Simulation summary

- 4H-SiC: RPBE volume 11 Å³/atom [experiment: SiC (27-layer polytype, R3m): volume = 10.34 Å³/atom (diffraction)]
- ordered ZnS0.5Se0.5 [R3m, #160]: Stillinger-Weber (force field) volume 21 Å³/atom
- TiV3O6 [R3], +1% biaxial strain in the (0001) plane: PBEsol volume 10 Å³/atom
- Ag1 Cu2 Ni1 [Cm, #8]: PBE volume 13 Å³/atom
- ordered Mg0.5Zn0.5Se [R3m, #160], under an applied pressure of 4.5 GPa: PBEsol+U volume 22 Å³/atom
- InGa2As3 [P3m1]: LDA volume 24 Å³/atom
- Ag [Cmcm, #63]: SevenNet-l3i5 (machine-learned potential) volume 19 Å³/atom [experiment: Ag (Fm-3m): volume = 17.06 Å³/atom (diffraction)]
- Cl6 In1 K3 [Fm-3m, #225]: PET-OMat-S+D3(BJ) (machine-learned potential) volume 32 Å³/atom [experiment: Cl6 In1 K3 (P21/c): volume = 27.65 Å³/atom (295 K, diffraction)]